Calculated properties

In experiments on MgZn2O3 (alloy, P63mc), the band gap is 3.99 eV (film, optical transmission). r2SCANh gives a neutral O vacancy (site 2 of 6) in MgZn2O3 (Pm) (24-atom cell) a theoretical widest gap near the Fermi level of 2.789 eV and a theoretical gap between filled and empty levels of 2.789 eV.
DFT-PBEsol predicts that Sb replacing P (site 2 of 5) in a sheet of AsP5 (1 in 25) has a theoretical widest gap near the Fermi level of 0.601 eV and a theoretical gap between filled and empty levels of 0.601 eV.
DFT-HSE06 predicts that Sb substituting for S (site 3 of 9) in a sheet of Hf3Zr2S9Te (1 in 18) has a theoretical widest gap near the Fermi level of 0.344 eV and a theoretical gap between filled and empty levels of 0.000 eV.
N12-SX gives Gd substituting for La in BaLaNO (R3m) (1 in 7) a theoretical widest gap near the Fermi level of 1.916 eV, a theoretical gap between filled and empty levels of 1.916 eV, a net spin moment of the cell of 7 μB and a largest spin moment on one atom of 6.844 μB.
DFT-PBEsol predicts that teepleite (Na2H4BO4Cl) has a theoretical widest gap near the Fermi level of 4.646 eV and a theoretical gap between filled and empty levels of 4.646 eV.
optB86b-vdW predicts that Ga replacing Sn in Tl2Sn2S3 (C2/c) (1 in 8) has a theoretical widest gap near the Fermi level of 0.707 eV and a theoretical gap between filled and empty levels of 0.000 eV.
In the lab, undoped Sb2S3 (orthorhombic, Pnma) shows a band gap of 1.7 eV (300 K). rev-vdW-DF2 gives As replacing S (3-fold site) in stibnite Sb2S3 (1 in 24) a theoretical widest gap near the Fermi level of 0.990 eV and a theoretical gap between filled and empty levels of 0.000 eV.
Experimentally, NiWO4 (P2/c) has a band gap of 3.0 eV (monoclinic wolframite, powder, 300 K, optical absorption) and an ordered moment of 2.25 μB (for Ni, by neutron diffraction, on a single crystal). M06-2X predicts that NiWO4 (P2/c) (remark: not the ground state) has a theoretical widest gap near the Fermi level of 7.263 eV, a theoretical gap between filled and empty levels of 7.263 eV and a largest spin moment on one atom of 1.792 μB.
Measurements on ZnTe (P63mc) find a band gap of 2.3 eV (nanostructure, micro-photoluminescence of single nanowires at room temperature). HISS gives P substituting for Zn in wurtzite ZnTe (P63mc) (1 in 18) a theoretical widest gap near the Fermi level of 1.321 eV, a theoretical gap between filled and empty levels of 1.321 eV, a net spin moment of the cell of 1 μB and a largest spin moment on one atom of 0.489 μB.
LC-ωPBE gives neutral antisite Na on the Sn sublattice (site 1 of 2) in NaLiSn2Br6 (R3) (30-atom cell) (remark: doubtful) a theoretical widest gap near the Fermi level of 4.127 eV and a net spin moment of the cell of 1 μB.
DFT-HSE06 gives ScInN2 (R3m) a theoretical widest gap near the Fermi level of 1.870 eV and a theoretical gap between filled and empty levels of 1.870 eV.
In experiments on AlN (phase not stated), the band gap is 6.2 eV (extrapolated to 0 K, Varshni fit). DFT-HSE06 predicts that AlN (Fm-3m) has a theoretical widest gap near the Fermi level of 6.035 eV and a theoretical gap between filled and empty levels of 6.035 eV.
DD-r2SCANH gives a neutral S vacancy (next to 2 Au) in LaAuS2 (Pc) (32-atom cell) a theoretical widest gap near the Fermi level of 3.055 eV and a theoretical gap between filled and empty levels of 3.055 eV.
DD-RSH-CAM gives a neutral S vacancy (site 2 of 3) in Zn2SSe (Pm) (24-atom cell) a theoretical widest gap near the Fermi level of 2.447 eV and a theoretical gap between filled and empty levels of 2.447 eV.
In the lab, K2Cu2GeS4 (monoclinic) shows a band gap of 2.3 eV (single crystal). DFT-HSE06 gives K2Cu2GeS4 (P2/c) a theoretical widest gap near the Fermi level of 2.653 eV and a theoretical gap between filled and empty levels of 2.653 eV.
r2SCAN+D3(BJ) predicts that Sn replacing In in AgInGeS4 (I-4) (1 in 5) has a theoretical widest gap near the Fermi level of 0.996 eV and a theoretical gap between filled and empty levels of 0.088 eV.
r2SCANh gives C replacing N (site 4 of 4) in ZnAl4GeN6 (Cm) (1 in 18) a theoretical widest gap near the Fermi level of 2.257 eV, a theoretical gap between filled and empty levels of 1.880 eV, a net spin moment of the cell of 1 μB and a largest spin moment on one atom of 0.432 μB.
DFT-HSE06 gives F replacing Cl in K3YCl6 (R-3) (1 in 18) a theoretical widest gap near the Fermi level of 6.569 eV and a theoretical gap between filled and empty levels of 6.569 eV.
Experiment gives undoped BaZrO3 (cubic perovskite, Pm-3m) a band gap of 5.3 eV. DFT-PBEsol predicts that Ta replacing Zr in BaZrO3 (Imma) (1 in 8) has a theoretical widest gap near the Fermi level of 3.012 eV and a theoretical gap between filled and empty levels of 0.000 eV.
PBE0 gives WMoSSe3 (R3m) a theoretical widest gap near the Fermi level of 1.585 eV and a theoretical gap between filled and empty levels of 1.585 eV.
Experiment gives In2O3 (R-3c) an optical gap of 3.7 eV (corundum (α)). PBEsol+SOC predicts that rhombohedral In2O3 has a theoretical widest gap near the Fermi level of 1.161 eV and a theoretical gap between filled and empty levels of 1.161 eV.
RS-DDH gives a neutral Br vacancy in MoOBr4 (I4) (30-atom cell) a theoretical widest gap near the Fermi level of 0.703 eV, a theoretical gap between filled and empty levels of 0.000 eV, a net spin moment of the cell of 1 μB and a largest spin moment on one atom of 0.330 μB.
revM11 gives Br substituting for I (site 2 of 2) in GaI2 (C2) (1 in 16) a theoretical widest gap near the Fermi level of 8.261 eV and a theoretical gap between filled and empty levels of 8.261 eV.
DFT-HSE06 gives neutral interstitial H in Sc6IrO12 (R-3) (38-atom cell) a theoretical widest gap near the Fermi level of 2.312 eV, a theoretical gap between filled and empty levels of 1.286 eV, a net spin moment of the cell of 5 μB and a largest spin moment on one atom of 1.411 μB.